Computed values

rhodium sesquioxide (Rh2O3) in R-3c
functional: AM05
atomic volume: 10.4 Å3/atom

KEuGeS4 in P21
functional: r2SCAN
atomic volume: 26.5 Å3/atom
experiment: volume 25.33 Å³/atom (167 K, diffraction)

tetraberyllium boride (Be4B) in P4/nmm
functional: revPBE
atomic volume: 8.0 Å3/atom
experiment: volume 8.00 Å³/atom (diffraction)

CsSmGeSe4 in P212121
functional: AM05
atomic volume: 31.9 Å3/atom
experiment: volume 31.04 Å³/atom (298 K, diffraction)

phosphoric acid (H3PO4) in P21/c
functional: LAK
atomic volume: 9.6 Å3/atom
experiment: volume 10.02 Å³/atom (diffraction)

Sr2ZnSn2OS6 in P-421m
functional: PBE
atomic volume: 25.6 Å3/atom

Rb in Im-3m
functional: PBE+D3
atomic volume: 85.6 Å3/atom
experiment: volume 88.56 Å³/atom (90 K, diffraction)

ScPd in Pm-3m
functional: revTPSS
atomic volume: 17.6 Å3/atom
experiment: volume 17.69 Å³/atom (diffraction)

Ba6BiB3S12 in P21/c
functional: optB86b-vdW
atomic volume: 25.1 Å3/atom
experiment: volume 25.68 Å³/atom (293 K, diffraction)

tetragonal WSi2 in I4/mmm
functional: vdW-DF3-opt2
atomic volume: 13.6 Å3/atom
experiment: volume 13.48 Å³/atom (diffraction)

sinoite (disilicon dinitride oxide)
functional: r2SCAN+D4
atomic volume: 11.8 Å3/atom
experiment: volume 11.81 Å³/atom (diffraction)

CePt in Cmcm
functional: PBE
atomic volume: 23.7 Å3/atom
experiment: volume 23.78 Å³/atom (diffraction)

europium (Eu) in Im-3m
functional: optB86b-vdW
atomic volume: 38.7 Å3/atom

Ba2Cu3O4Cl2 in I4/mmm
functional: HSE06+D3
atomic volume: 18.3 Å3/atom
experiment: volume 19.10 Å³/atom (diffraction)

full-Heusler Ru2MnGe
functional: PBE0
atomic volume: 13.3 Å3/atom

schreibersite (triiron phosphide)
functional: rev-vdW-DF2
atomic volume: 11.0 Å3/atom

Gd4GaSbS9 in Aea2
functional: PBE
atomic volume: 22.8 Å3/atom
experiment: volume 22.16 Å³/atom (293 K, diffraction)

B2 HfRh
functional: revPBE+D3
atomic volume: 16.9 Å3/atom
experiment: volume 16.80 Å³/atom (diffraction)

D022 VNi3
functional: vdW-DF-cx
atomic volume: 10.8 Å3/atom
experiment: volume 11.31 Å³/atom (diffraction)

zirconium tin carbide MAX phase
functional: BEEF-vdW
atomic volume: 18.2 Å3/atom

ZnTe in F-43m
functional: revPBE+D3
atomic volume: 27.7 Å3/atom
experiment: volume 28.22 Å³/atom (diffraction)

L21 Ni2TaAl
functional: r2SCAN
atomic volume: 13.0 Å3/atom

kesterite copper zinc tin sulfide
functional: PBE
atomic volume: 20.5 Å3/atom
experiment: volume 20.02 Å³/atom (293 K, diffraction)

CsLu7S11 in Cmce
functional: PBE
atomic volume: 25.6 Å3/atom
experiment: volume 25.13 Å³/atom (293 K, diffraction)